Simulation summary

Calculations on Zn substituting for Cu in SrCuP (P63/mmc) (1 in 8) with PW91 yield a DOS within ~0.4 eV of EF of 0.221 states/eV per atom.
Calculations on TiO2 (P3221) with SevenNet-0 (machine-learned potential) yield a cell volume per atom of 20 Å3/atom. In experiments on TiO2 (P42/mnm), the volume is 10.39 Å³/atom (300 K, diffraction).
Calculations on a neutral Se vacancy (site 5 of 6) in Sb4Se3Te3 (Pm) (40-atom cell, from the pure elements) with vdW-DF-cx (remark: doubtful: it includes the strain energy of another functional's geometry) yield an E_form of 1.5 eV.
Calculations on the (100) surface of CaMnBi2 (P4/nmm) (4.6 Å film) with GGA-PBE (remark: not the ground state) yield a mean distance to the closest neighbouring atom of 2.937 Å, a film thickness (nucleus to nucleus) of 4.053 Å and a shortest interatomic distance d_min of 2.735 Å.
Calculations on the point defect S_Sb in ordered InP0.5Sb0.5 (P3m1) (with 25% sulfur) with GGA-PBEsol yield an a of 4.341 Å, a cell length c of 7.135 Å, an average bond length at the dopant site (4 nearest neighbors) of 2.664 Å and a per-atom volume change ΔV/V0 of -2.451 %.
Calculations on Ca3Hg3AsP2 (P-62m) with r²SCAN yield a DOS within ~0.4 eV of EF of 0.353 states/eV per atom.
With TPSS, we obtain for YMn6Sn2Ge4 (P-6m2) a cell volume per atom of 15 Å3/atom.
With GGA-PBEsol, we obtain for Ir4Pd4Ge3Si5 (Pm) a mean bond length at the Pd site for 10-fold coordination of 2.680 Å.
Calculations on BaSrZrRuO6 (Cm) with LDA yield a magnetic moment of 0.1 Bohr magnetons per atom.
With r²SCAN, we obtain for a (11-20)-oriented CaMgGe2Si2 surface (R3m) (3.8 Å thin film) (remark: doubtful: so small a gap may close between the k-points) a calculated band gap Eg of 0.1 eV.
With MACE-MPA-0 (machine-learned potential), we obtain for the (100) surface of IrPtGeSi (Pmn21) (7.2 Å film) a surface energy σ of 1.5 J m⁻².
Calculations on a (11-20)-oriented ordered Cd0.5Hg0.5S surface (R3m) (6.2 Å thin film) with GGA-PBEsol yield an electron affinity of 4.4 eV.